First-principles data

Sn2ZrSr3O9 (Cmmm), -1% (010) biaxial strain / SCAN / direction-averaged hole mass mh (harmonic mean) 1.149 m_0
RuOsAs4 (P2/m) / DFT-PBEsol / CBM effective mass 0.32 m_0
Ga4Sb3Bi (P-43m) / PET-OMAD-S (machine-learned potential) / total energy with respect to the P-4m2 structure 0.33 meV atom⁻¹
WS2 (P63/mmc), +0.8% biaxial strain in the (0001) plane / DFT (LDA) / calculated lowest direct bandgap 1.701 eV [observed: WS2 (P63/mmc): smallest direct gap = 1.97 eV (roughly, as the A exciton's energy, at an unstated temperature, by spectroscopic ellipsometry, on exfoliated multilayer flakes)]
W4SeS7 (Cm), -2.4% (100) biaxial strain / GFN1-xTB (tight binding) (remark: doubtful) / CBM effective mass 0.64 m_0
V2SiGe (Pmmm) / DFT (r2SCAN) / calculated band gap 0.00 eV
AsSbSTe2, 2D form, under an in-plane biaxial strain of +3% / HSE06@PBE (remark: doubtful) / valence band maximum below the vacuum level 6.13 eV
HfC (Fm-3m), on the lattice of TaC / DFT-PBE / density of states within about 0.2 eV of the Fermi energy 0.137 states/eV per atom
zinc-blende SiGe (F-43m), at 4 GPa / DFT-PBEsol / average volume per atom 20.5 Å³/atom
MoZrS4 (P-6m2) / PBE+D3(BJ) / formation energy from the elements -1.16 eV/atom
beta-Si3N4 (P63/m), started as P63/m / PET-OMAD-S (machine-learned potential) / average volume per atom 10.5 Å³/atom [observed: volume = 10.42 Å³/atom (diffraction)]
Al3InSb4 (Amm2), uniaxial [001] strain of +2% / DFT-PBE / average volume per atom 31.9 Å³/atom
CdPb3Te4 (Imma), -1.6% (100) biaxial strain / GFN1-xTB (tight binding) / average volume per atom 28.9 Å³/atom
Co2FeSi (Fm-3m) / PW91 / net magnetic moment μ 1.29 μB per atom [observed: saturation moment per atom = 1.468 μB]
Mo2ZnCdO8 (P2), (100) biaxial strain, ε∥ = +1.6%, ε⊥ = 0 / PBE0@PBE / calculated lowest direct bandgap 4.766 eV
PbLi8O6 (R-3), uniaxial ε_[0001] = +1.6%, ε⊥ = 0 / DFT-PBEsol / nearest-neighbor distance averaged over all atoms 1.937 Å / shortest O–neighbor distance in the first coordination shell 1.884 Å / longest O bond length in the first coordination shell 2.208 Å
H4SnN2F2 (C2/m), strained +2.25% in shear between [001] and [010] / DFT (LDA) / energy difference ΔE with respect to the unstrained lattice -0.038 meV atom⁻¹ / shear stress component -0.049 GPa
NiCoGeS4 (Cm) / DFT-PBEsol / density of states within about 0.2 eV of the Fermi energy 0.482 states/eV per atom
TaTiPb2O6 (P4/mmm), uniaxial [110] strain of +0.8% / DFT (LDA) / density of states within about 0.2 eV of the Fermi energy 0.270 states/eV per atom / energy difference ΔE with respect to the unstrained lattice 0.347 meV atom⁻¹ / uniaxial stress σ (positive in tension) 1.262 GPa
Pb3HgS4 (R-3m) / DFT (LDA) / average volume per atom 23.9 Å³/atom
BaGeO2S (P4/mmm), on the lattice of BaTiO2S / DFT-PBEsol (remark: doubtful) / density of states within about 0.2 eV of the Fermi energy 0.247 states/eV per atom
Al8Cu2Ni5Ir (Cmmm), uniaxial [100] strain of -1.2% / DFT-PBEsol / a-axis length 5.758 Å / length of lattice vector b 8.254 Å / lattice constant c 8.240 Å / crystal density 7.028 g/cm3 / nearest-neighbor distance averaged over all atoms 2.495 Å / shortest Ni–neighbor distance in the first coordination shell 2.460 Å
MgAgAs-type NiLuSb / DFT-PBEsol / formation energy from the elements -0.91 eV/atom
Ti3Bi4O12 (C2/m), (001) biaxial strain, ε∥ = +1.6%, ε⊥ = 0 / DFT (LDA) / direction-averaged hole mass mh (harmonic mean) 1.721 m_0